DFT results

LDA (VWN) run on CoNiW2P4 (space group P-3m1), at 4.5 GPa finished: near-Fermi-level density of states (DOS, window half-width ≈ 0.2 eV) = 0.317 states/eV per atom
OFR2 run on tetragonal TaPd (space group P4/nmm), +1.5% biaxial strain in the (001) plane finished: near-Fermi-level density of states (DOS, window half-width ≈ 0.2 eV) = 0.552 states/eV per atom, average vF = 4.411 10⁵ m/s, energy difference ΔE with respect to the unstrained lattice = 6.955 meV per atom, mean in-plane stress σ∥ (positive = tensile) = 4.667 GPa
r2SCAN run on monoclinic WNb₄ (space group C2/m) finished: near-Fermi-level density of states (DOS, window half-width ≈ 0.2 eV) = 1.135 states/eV per atom
r2SCAN run on Cu4ZnPb (space group P-1), on the lattice of Cu4ZnGe finished: near-Fermi-level density of states (DOS, window half-width ≈ 0.2 eV) = 0.239 states/eV per atom
PBEsol run on cubic Cu₂Ge (space group Fm3̄m) finished: near-Fermi-level density of states (DOS, window half-width ≈ 0.2 eV) = 0.375 states/eV per atom, average vF = 10.49 10⁵ m/s, Voigt–Reuss–Hill shear modulus = 20.45 GPa, Hill Young's modulus EH = 57.93 GPa, single-crystal elastic constant C11 = 131.7 GPa, single-crystal elastic constant C12 = 107.7 GPa
r2SCAN run on LaCe2In2 (space group Imm2), +0.8% uniaxial strain along [100] finished: near-Fermi-level density of states (DOS, window half-width ≈ 0.2 eV) = 1.115 states/eV per atom, spin polarization around the Fermi energy = 49.80 %, largest local magnetic moment (spin contribution) = 0.931 μ_B
r2SCAN run on D019 Fe₃Ge finished: near-Fermi-level density of states (DOS, window half-width ≈ 0.2 eV) = 0.533 states/eV per atom, spin polarization around the Fermi energy = -21.67 %, largest local magnetic moment (spin contribution) = 2.681 μ_B [lab value: ordered moment = 2 μB (hexagonal kagome, Mn3Sn type, for Fe)]
r2SCAN+SOC run on orthorhombic Hf₃Nb₃Pt₂ (space group Pmm2), -4.5% uniaxial strain along [010], other dimensions held finished: near-Fermi-level density of states (DOS, window half-width ≈ 0.2 eV) = 0.559 states/eV per atom, energy difference ΔE with respect to the unstrained lattice = 43.92 meV per atom, uniaxial stress (+ tensile, − compressive) = -18.09 GPa
r2SCAN run on tetragonal MnFe₂Pt₂Pd₅ (space group P4mm) finished: near-Fermi-level density of states (DOS, window half-width ≈ 0.2 eV) = 0.756 states/eV per atom, spin polarization around the Fermi energy = -43.40 %, largest local magnetic moment (spin contribution) = 4.022 μ_B
WC run on orthorhombic nickel germanide (space group Pnma) finished: near-Fermi-level density of states (DOS, window half-width ≈ 0.2 eV) = 0.291 states/eV per atom
PBEsol run on orthorhombic Li₃CoC₄ (space group Immm) finished: near-Fermi-level density of states (DOS, window half-width ≈ 0.2 eV) = 0.254 states/eV per atom, spin polarization around the Fermi energy = -37.36 %, Voigt–Reuss–Hill shear modulus = 49.09 GPa, Hill Young's modulus EH = 120.0 GPa, largest local magnetic moment (spin contribution) = 0.202 μ_B, polycrystalline Poisson's ratio ν (Hill average) = 0.222
LDA run on AlB2-type hafnium diboride finished: near-Fermi-level density of states (DOS, window half-width ≈ 0.2 eV) = 0.102 states/eV per atom